Calculated properties

DFT (PBE) predicts that CuPt-ordered GaInSb2 has a volume of 33.3 Å³ per atom.

SevenNet-l3i5 (machine-learned potential) gives S4SnTi (space group Pc) a volume of 19.8 Å³ per atom.

WC gives B2CoRu (space group P2_1/m) a volume of 8.6 Å³ per atom.

PET-OMAD-S+D3(BJ) (machine-learned potential) predicts that AlCd3GaO8Sn (space group Cm) (+2% equibiaxial strain in (010)) has a volume of 12.5 Å³ per atom.

PET-OMAD-S (machine-learned potential) gives B2Ga3P3Sb2 (space group R3m) (at 8 GPa) a volume of 17.7 Å³ per atom.

r2SCAN meta-GGA predicts that L10 CoNi (space group P4/mmm) (at 15 GPa) has a volume of 10.0 Å³ per atom.

MACE-MPA-0 (machine-learned potential) gives C7Si6Sn (space group R3m) a volume of 11.3 Å³ per atom.

PBE+D3(BJ) gives SbVAs2Cl2 (space group P-6m2) a volume of 22.8 Å³ per atom.

rev-vdW-DF2 predicts that CuGaO2 (space group Cmc2_1) (+1.5% equibiaxial strain in (010)) has a volume of 11.9 Å³ per atom. Experiment gives unstrained CuGaO2 (R-3m) a volume of 11.32 Å³/atom (diffraction).

MACE-MPA-0+D3(BJ) (machine-learned potential) predicts that Cs2I6Sn double perovskite has a volume of 44.3 Å³ per atom. Experiment gives Cs2I6Sn (Fm-3m) a volume of 43.67 Å³/atom (293 K, diffraction).

DFT (PBEsol) predicts that CoRuSi4 (space group R-3m) (at 2.5 GPa) has a volume of 13.4 Å³ per atom.

MACE-MPA-0 (machine-learned potential) gives HfO8TiZr2 (space group P-1) (+3% equibiaxial strain in (001)) a volume of 12.9 Å³ per atom.

PET-OMat-S (machine-learned potential) gives K2AgFeH6 (space group P4/mmm) a volume of 12.3 Å³ per atom.

DFT (PBEsol) predicts that InN5Sc4 (space group R-3m) (+3% equibiaxial strain in (0001)) has a volume of 12.0 Å³ per atom.

DFT (PBE) predicts that PtRh (space group R-3m) has a volume of 14.8 Å³ per atom.

PBE+D3(BJ) gives Ag2In2S5Zn (space group P3m1) a volume of 24.3 Å³ per atom.

PET-OMat-S (machine-learned potential) predicts that CrMoN2 (space group P-3m1) (uniaxially strained by +1.5% along [1-100]) has a volume of 9.3 Å³ per atom.

DFT (PBE) gives zinc-blende TeZn (+1.5% equibiaxial strain in (110)) a volume of 30.1 Å³ per atom. When unstrained TeZn (F-43m) is measured, the volume is 28.08 Å³/atom (diffraction).

MACE-MPA-0 (machine-learned potential) gives O3SiZn ilmenite (uniaxially strained by +0.75% along [1-100]) a volume of 9.4 Å³ per atom. Experiment gives unstrained O3SiZn (C2/c) a volume of 11.05 Å³/atom (diffraction).

DFT (PBE) gives AsCu2GeP (space group P4mm) a volume of 18.1 Å³ per atom.

PBE+D3(BJ) gives B5GaN4P2 (space group Amm2) a volume of 12.0 Å³ per atom.

PET-MAD-S 1.6 (machine-learned potential) gives Ga2AlN3 (space group Cc) (-1% biaxial strain in the (001) plane) a volume of 10.9 Å³ per atom.

DFT (PBE) predicts that GaO3Sc (space group P6_3/mmc) has a volume of 11.4 Å³ per atom.

PET-MAD-S 1.6 (machine-learned potential) gives SnGePb6 (space group P-42m) (+0.75% biaxial strain in the (001) plane) a volume of 38.4 Å³ per atom.

r2SCAN+D3(BJ) gives MgO6Sn5 (space group Pm) (at 2.5 GPa) a volume of 16.9 Å³ per atom.

DFT (PBE) predicts that BiCs2H6Rb (space group Fm-3m) has a volume of 24.8 Å³ per atom.

DFT (PBE) gives stannite Cu2ZnGeSe4 (space group I-42m) (at 2 GPa) a volume of 21.9 Å³ per atom. Experimentally, Cu2ZnGeSe4 (I-42m) at ambient pressure has a volume of 21.73 Å³/atom (diffraction).

DFT (PBEsol) gives Ge2O8PbSi (space group Cmmm) a volume of 10.1 Å³ per atom.

SevenNet-l3i5 (machine-learned potential) predicts that Al2N4ScY (space group Pmm2) (-3% equibiaxial strain in (001)) has a volume of 10.5 Å³ per atom.

PET-OMAD-S (machine-learned potential) gives MnP-type GePt (space group Pnma) (uniaxially strained by -1% along [010]) a volume of 16.1 Å³ per atom. Measurements on unstrained GePt (Pnma) find a volume of 16.08 Å³/atom (diffraction).

DFT (PBE) predicts that FeLi2P2Te6 (space group P312) has a volume of 27.0 Å³ per atom.

DFT (PBEsol) gives Cu3PdV3Zn (space group P4mm) a volume of 12.7 Å³ per atom.